formula  symmetry  case  measured  functional  volume [Å³ per atom]
LuAgCu4S4  Pc  -  -  HSE  17.9
Pb3Bi2Si3O12  P21  -  -  r²SCAN  15.0
NdTeBr  Pmmn  -  -  GGA-PBE  42.1
LiFeF4  Pnc2  -  -  r²SCAN  10.6
2H-MoSe2  P63/mmc  -  -  r²SCAN+D4  21.1
LiGaMo2O8  P-1  -  volume = 12.93 Å³/atom (293 K, diffraction)  GGA-PBEsol  12.9
ordered PdI2.5Br0.5  Cc  -  -  r²SCAN+rVV10  31.6
kononovite (NaMg(SO4)F)  -  -  -  r²SCAN  11.4
Na3CuFe2O6  R-3m  -  -  r²SCAN+U  10.5
NaAuSe  Cmcm  no spin  -  r²SCAN+rVV10  23.9
CsSnBrCl2  P4/mbm  -  -  r²SCAN+rVV10  34.5
RbGaH2  Cmcm  -  RbGaH2 (Pnma): volume = 19.94 Å³/atom (298 K, diffraction)  r²SCAN  20.0